Computed values

[PBE+D3(BJ)] As4SSe3I4 (space group Pm): volume = 27.6 Å³/atom
[rVV10] MoWTe4 (space group P-6m2): volume = 26.6 Å³/atom
[MACE-MPA-0 (machine-learned potential)] Fe7Pt (space group Cmmm, No. 65): volume = 12.5 Å³/atom
[PET-OMat-S (machine-learned potential)] cubic germanium monotelluride (space group Fm-3m, No. 225): volume = 27.0 Å³/atom [experiment: volume = 26.81 Å³/atom (diffraction)]
[LDA] CdPbSn (space group Fmmm, No. 69): volume = 26.0 Å³/atom
[GGA-PBE] rock-salt tantalum monocarbide (space group Fm-3m, No. 225): volume = 11.1 Å³/atom [experiment: volume = 11.04 Å³/atom (diffraction)]
[GGA-PBE] Ga2NAs (space group R3m, No. 160): volume = 17.4 Å³/atom
[r²SCAN] CdSc2Te4 (space group I-4, No. 82), uniaxially strained by -4.5% along [001]: volume = 37.0 Å³/atom
[GGA-PBEsol] TiNbSi4 (space group F222), -1.5% uniaxial strain along [001]: volume = 14.0 Å³/atom
[LDA] GaAl2SbAs2 (space group I-4m2): volume = 24.3 Å³/atom
[r²SCAN] ordered Mg0.6Zn0.4O (space group I4/mmm, No. 139): volume = 9.5 Å³/atom
[vdW-DF-C09] RbAlPBr (space group Cc, No. 9), under biaxial strain of +1.5% in the (100) plane: volume = 30.1 Å³/atom
[GGA-PBEsol] AuSbO2 (space group P3m1, No. 156): volume = 16.3 Å³/atom
[SevenNet-l3i5 (machine-learned potential)] VMoN2 (space group P-3m1, No. 164), uniaxially strained by +3% along [0001]: volume = 9.6 Å³/atom
[GGA-PBEsol] wurtzite cuprous chloride (space group P6_3mc, No. 186), under biaxial strain of -3% in the (0001) plane: volume = 18.1 Å³/atom [experiment: unstrained CuCl (P63mc): volume = 21.25 Å³/atom (diffraction)]
[GGA-PBEsol] MoPd2NiGe2 (space group P-4m2, No. 115), under biaxial strain of -0.8% in the (100) plane: volume = 14.5 Å³/atom